Computed values

copper(I) iodide-V, -1% uniaxial strain along [110] by PBE+D3(BJ) (remark: without LO-TO splitting) → highest zone-center phonon 159 cm⁻¹; vs measured: unstrained CuI (zinc blende (gamma), F-43m): highest zone-centre phonon 133.3 cm⁻¹ (single crystal, 10 K, first-order Raman scattering)
rock-salt niobium carbide (space group Fm-3m, no. 225) by revPBE (remark: without LO-TO splitting) → highest zone-center phonon 513 cm⁻¹; vs measured: zone-centre TO phonon 17 THz (zone-centre optical mode, TO and LO not distinguished)
SnGeS2Se2 (space group Pm), +0.8% uniaxial strain along [001] by PET-OMAD-S+D3(BJ) (machine-learned potential) (remark: without LO-TO splitting) → highest zone-center phonon 324 cm⁻¹
anatase TiO2 (space group I41/amd), +2% biaxial strain in the (001) plane, other dimensions held by DFT (PBEsol) (remark: without LO-TO splitting) → highest zone-center phonon 567 cm⁻¹; vs measured: unstrained TiO2 (anatase, I41/amd): highest zone-centre phonon 639 cm⁻¹ (powder, Raman)